{"compound": "W2MoGe3Si3", "space_group": "Cm", "system": "under biaxial strain of -1.5% in the (001) plane", "method": "SevenNet-l3i5 (machine-learned potential)", "V/N [Å^3/atom]": 14.3}
{"compound": "Cs2SnBr3I3", "space_group": "R3m", "system": "under biaxial strain of +2% in the (11-20) plane", "method": "r2SCAN meta-GGA", "V/N [Å^3/atom]": 43.3}
{"compound": "Cs2SnI6", "space_group": "Fm-3m", "system": "under biaxial strain of -3% in the (001) plane", "method": "GGA-PBEsol", "V/N [Å^3/atom]": 41.7, "measured": "unstrained Cs2SnI6 (Fm-3m): volume 43.67 Å³/atom (293 K, diffraction)"}
{"compound": "wurtzite CdTe", "space_group": "P63mc", "method": "GGA-PBE", "V/N [Å^3/atom]": 36.3, "measured": "CdTe (F-43m): volume 34.01 Å³/atom (diffraction)"}
{"compound": "YTi2Ga2Sb", "space_group": "P4mm", "system": "pressurized to 2 GPa", "method": "GGA-PBE", "V/N [Å^3/atom]": 20.4}
{"compound": "BaVO2S", "space_group": "P4/mmm", "method": "GGA-PBEsol", "V/N [Å^3/atom]": 15.0}
{"compound": "Fe9PtSn2", "space_group": "Cmmm", "method": "MACE-MPA-0 (machine-learned potential)", "V/N [Å^3/atom]": 13.7}
{"compound": "rhombohedral AgBiSe2", "space_group": "R-3m", "system": "+1.5% uniaxial strain along [0001]", "method": "MACE-MPA-0 (machine-learned potential)", "V/N [Å^3/atom]": 25.5, "measured": "unstrained AgBiSe2 (R-3m): volume 24.77 Å³/atom (diffraction)"}